Simulation summary

In the lab, KBiF6 (P-4c2) shows a volume of 17.33 Å³/atom (diffraction). KBiF6 (R-3) (no spin) was studied in r2SCAN, where its volume equals 19 Å³ per atom. Within r2SCAN, Zn4MnS5 (P3m1, #156) is found to have a magnetic moment of 0.0 μB per atom. Be4SeF6 (F-43m, #216) was studied in r2SCAN, where its density equals 2.16 g/cm³, its energy above competing phases equals 99 meV/atom and its cohesive energy equals 5.03 eV/atom. LuHfTaO6 (P2/c, #13) was studied in r2SCAN, where its volume equals 12 Å³ per atom. c-zirconium(IV) nitride (compare: structure) was studied in LDA against the same structure, where its energy in LDA above the lower structure in its try's report equals -13 meV per atom. Na3NbO4 (P21) was studied in r2SCAN, where its shear modulus equals 11.4 GPa and its Young's modulus equals 31 GPa. KSbF6 (P42/mcm) was studied in r2SCAN, where its volume equals 17 Å³ per atom. Within r2SCAN, U2Os2C (Pmmm) is found to have a volume of 17 Å³ per atom. Within r2SCAN+U, FeScIrO6 (P4_2nm, #102) is found to have a formation energy of -1.9 eV per atom. K2PdTeO5 (Cmcm, #63) was studied in r2SCAN, where its density equals 4.95 g/cm³, its energy above competing phases equals -5 meV/atom and its cohesive energy equals 3.82 eV/atom. Within HSE06, Mg3SnI4 (P21/m) is found to have a theoretical band gap of 0.7 eV. When GeO2 (P42/mnm) is measured, the volume is 9.26 Å³/atom (diffraction). Within r2SCAN+U+rVV10, germanium dioxide (P-3m1, #164) is found to have a volume of 11 Å³ per atom.